GdPd3As2 in C2/m by r2SCAN → volume 17.9 Å³ per atom
UCoP2 in P4/nmm by r2SCAN → volume 16.1 Å³ per atom
Ba2ZnAs2 in Ibam by HSE06 → volume 30.8 Å³ per atom [experimental value: volume = 30.14 Å³/atom (200 K, diffraction)]
CdVO3Cl in C2/m by r²SCAN+rVV10 → volume 13.9 Å³ per atom
H6P2SSe in #2 by r²SCAN+D4 → volume 15.3 Å³ per atom
CuNi4Si3Sr in #63, nonmagnetic calculation by r2SCAN → volume 14.3 Å³ per atom
Cu2O4Se in #12 by r²SCAN+rVV10 → volume 14.1 Å³ per atom
AsF8Sb in #11 by r²SCAN+D4 → volume 15.2 Å³ per atom [experimental value: volume = 15.48 Å³/atom (diffraction)]
F6Ni3O6Sb4 in #217 by r2SCAN → volume 13.9 Å³ per atom [experimental value: volume = 13.87 Å³/atom (293 K, diffraction)]
Hf2Lu2O7 in #2, nonmagnetic calculation by r2SCAN → volume 12.4 Å³ per atom
Ba3PbS in #167 by PBE → volume 42.9 Å³ per atom
Se in #152 by r²SCAN+D3 → volume 22.2 Å³ per atom [experimental value: volume = 26.10 Å³/atom (diffraction)]
LiMgPt2 in #123, nonmagnetic calculation by r2SCAN → volume 14.5 Å³ per atom
F2LiRb in #15 by r2SCAN → volume 15.6 Å³ per atom [experimental value: volume = 15.92 Å³/atom (diffraction)]
BaBiCsO6Th in #216 by r2SCAN → volume 17.2 Å³ per atom
Ag3K3Sb2 in #166 by r²SCAN+rVV10 → volume 30.1 Å³ per atom